Calculated properties

LDA run on CsCl (Pm-3m), -4.5% biaxial strain in the (110) plane finished: static dielectric constant κ = 6.8; vs observed: unstrained CsCl (Pm-3m): static permittivity = 7.2 (table mostly at 300 K)
MACE-MPA-0 (machine-learned potential) run on TlAuP2 (R3m) finished: lowest q = 0 optical phonon frequency ν_opt (minus sign if imaginary) = 24.95 cm⁻¹
PBEsol run on MoN (P63/mmc), -0.8% biaxial strain in the (0001) plane finished: mean atomic volume = 9.7 Å³ per atom; vs observed: unstrained MoN (P63mc): volume = 10.01 Å³/atom (diffraction)
AM05 run on Li3AlH6 (R-3), +2% uniaxial strain along [0001] finished: electron effective mass m* = 0.62 m_e
r2SCAN run on GaAl6P7 (Cm) finished: enthalpy of formation = -0.72 eV/atom
HSE06@PBE run on InAsO4 (indium arsenate) (P3121), (0001)-plane biaxial strain: +2.4%, cell clamped out of plane finished: theoretical E_gap = 4.22 eV
r2SCAN run on Sr2RuBiO6 (P4/mmm) finished: average DOS within approximately ±0.2 eV of the Fermi level = 0.301 states/eV per atom, degree of spin polarisation around EF = -69.58 %, maximum local spin moment = 1.518 μB
MACE-MPA-0+D3(BJ) (machine-learned potential) run on β-InSe (P63/mmc), +1.6% biaxial strain in the (0001) plane, other dimensions held finished: lowest q = 0 optical phonon frequency ν_opt (minus sign if imaginary) = 16.62 cm⁻¹
PET-OMat-S (machine-learned potential) run on Ta2AsP (Imm2), (001)-plane biaxial strain: +1%, cell clamped out of plane finished: energy relative to the unstrained structure = 4.799 meV atom⁻¹, average of the two in-plane principal stresses (tension taken as positive) = 4.488 GPa
TPSS run on CuAsF4 (R-3m) finished: theoretical E_gap = 0.68 eV
SevenNet-0 (machine-learned potential) run on monoclinic barium bismuthate (C2/m), +0.5% equibiaxial strain in (001) finished: energy relative to the unstrained structure = 0.412 meV atom⁻¹, average of the two in-plane principal stresses (tension taken as positive) = 0.761 GPa
LAK run on HfCoNi2Si4 (Pm), under uniaxial strain of +2% in the [100] direction, other dimensions fixed finished: theoretical E_gap = 0.00 eV
PET-OMat-S (machine-learned potential) run on rutile ZnF2 (P42/mnm), +3% uniaxial strain along [001] finished: mean atomic volume = 12.3 Å³ per atom; vs observed: unstrained ZnF2 (P42/mnm): volume = 11.55 Å³/atom (diffraction)
PBEsol run on CoAs (cobalt arsenide) (P63mc) finished: average DOS within approximately ±0.2 eV of the Fermi level = 0.905 states/eV per atom, ⟨vF⟩ = 2.104 10⁵ m/s, degree of spin polarisation around EF = -27.00 %, arithmetic mean of the Voigt and Reuss shear moduli = 35.19 GPa, E_VRH = 96.63 GPa, maximum local spin moment = 0.313 μB
PBEsol run on AuAg2CuIn (R3m) finished: theoretical E_gap = 0.00 eV
PBE run on BaSrHfPbO6 (Pmm2) finished: mean atomic volume = 15.2 Å³ per atom